Calculated properties

Formula & Space group & Case & Theory & Remark & Result & lab value \\
\hline
PtPdSi2 & Pmc21 & Sn substituting for Si (next to 2 Pd, 4 Pt and 2 Si), under +2.4% of biaxial strain in the (010) plane (on the ordered crystal's own axes), 6.25% Sn & rSCAN & - & density of electronic states g(E) within roughly 0.4 eV on either side of the Fermi level 0.256 states/eV per atom & - \\
CuInAlO$_{4}$ & R3m, No. 160 & neutral antisite Al on the Cu sublattice, 28-atom cell & PBEsol & doubtful & density of electronic states g(E) within roughly 0.4 eV on either side of the Fermi level 0.238 states/eV per atom; spin polarization around the Fermi energy -76.82 % & - \\
Hg2SSe & Pmn21 & - & Stillinger-Weber (force field) & - & V/N 27 Å³/atom & - \\
Ge4H & - & sheet, with F for the outermost H & HSE06 & - & calculated VBM–CBM gap 0.7 eV & - \\
In3GaN4 & Cm & (010) surface, 8.6 Å film & HSEsol & - & calculated E$_{g}$^dir 1.484 eV & - \\
WSTe & - & neutral vacant S site in a sheet, 36-atom cell & HSE06@PBE & - & calculated max. energy gap near E$_{F}$ 1.321 eV; calculated highest occupied to lowest unoccupied eigenvalue gap 1.321 eV & - \\
monoclinic ZrO2 & P21/c & (010) surface, 5.2 Å film & rigid-ion Morse (force field) & - & specific surface energy 3.8 J/m2 & ZrO2 (monoclinic, P21/c): mean surface energy = 2.9 J/m² (surface enthalpy, hydrated surface, averaged over facets, calorimetry on nanoparticles) \\
FeCoTe2 & Imm2 & (100) surface, 7.9 Å film & PBEsol & - & density of electronic states g(E) within roughly 0.2 eV on either side of the Fermi level 0.815 states/eV per atom; spin polarization around the Fermi energy -14.14 %; maximum site-projected spin moment 1.918 μ_B & - \\
moganite (silicon(IV) oxide) & - & (001)-oriented surface, 10.3 Å film & r²SCAN & - & calculated VBM–CBM gap 2.6 eV & bulk SiO2 (quartz, P3121): band gap = 9.0 eV (approximate) \\
LaIrGe$_{3}$ & I4mm, No. 107 & - & rev-vdW-DF2 & - & calculated VBM–CBM gap 0.0 eV & band gap = 0 eV (a metal, no gap) \\
strontium digallide & P6/mmm, No. 191 & neutral O at an interstitial site, 24-atom cell & PBEsol+D3(BJ) & - & density of electronic states g(E) within roughly 0.4 eV on either side of the Fermi level 0.418 states/eV per atom & - \\
ordered In$_{0.5}$Ga$_{0.5}$P(11$\bar{2}$0) slab & P3m1, No. 156 & 6.0 Å film & r²SCAN & - & calculated VBM–CBM gap 1.3 eV & In0.5Ga0.5P (phase not stated): band gap = 1.83 eV (p-type layer in tandem cell) \\
WP & P-6m2 & (11-20) surface, 6.4 Å film & PW91 & doubtful: it includes the strain energy of another functional's geometry & specific surface energy 2.2 J/m2 & - \\
L10 NiPd & - & - & PET-OMat-S (machine-learned potential) & - & C44 102.8 GPa; Poisson's ratio (Voigt–Reuss–Hill average) 0.333; polycrystalline longitudinal sound velocity 5.025 km/s; shear sound speed (polycrystalline) 2.513 km/s; Debye temperature from elastic constants 355.4 K & - \\
ordered BeZn$_{0.5}$Cd$_{0.5}$O$_{2}$ & Pm, No. 6 & - & PBEsol & - & V/N 10 Å³/atom & - \\
TaGe2 & P6222 & (0001) surface, 11.3 Å film & PBE & - & specific surface energy 1.7 J/m2 & - \\
ordered Ga$_{0.75}$Al$_{0.25}$N & Pm, No. 6 & neutral vacant N site (site 1 of 4), 32-atom cell & PBEsol & - & average nearest-neighbor outward relaxation at the defect site -0.035 Å; greatest distance moved by any host atom 0.115 Å & - \\
Ga$_{3}$SbS$_{4}$(100) slab & I4/mmm, No. 139 & 8.1 Å film & PBEsol & - & mean nearest-neighbour distance 2.564 Å; distance between the top and bottom atomic planes of the slab 5.519 Å; minimum distance between any two atoms 2.494 Å & - \\
In3GaSe4 & P3m1 & neutral Ga-on-Se antisite (site 2 of 4), 32-atom cell & rev-vdW-DF2 & doubtful: the moment doesn't fit the electron count, so bands are partly filled on this k-mesh & cell spin magnetic moment 0.556 μ_B; maximum site-projected spin moment 0.081 μ_B & - \\
Cd$_{3}$S$_{2}$Se(11$\bar{2}$0) slab & P3m1, No. 156 & 6.4 Å film & HSE06@PBE & - & IP 6.4 eV & - \\
HgCdSTe & P-4m2 & - & HSEsol & - & calculated max. energy gap near E$_{F}$ 0.470 eV; calculated highest occupied to lowest unoccupied eigenvalue gap 0.470 eV & - \\
NbW2MoSi8 & P2/m & neutral Si vacancy (next to 2 Nb, 5 Si and 3 W), 24-atom cell & LDA & - & average nearest-neighbor outward relaxation at the defect site -0.013 Å; greatest distance moved by any host atom 0.089 Å & - \\
ordered ZnSe$_{0.8}$Te$_{0.2}$ & R3m, No. 160 & - & PET-OMat-S (machine-learned potential) & - & V/N 25 Å³/atom & - \\
TlI & - & (110) film, about 15 Å thick, with K for the outermost Tl & HSE06@PBE & - & calculated VBM–CBM gap 2.4 eV & - \\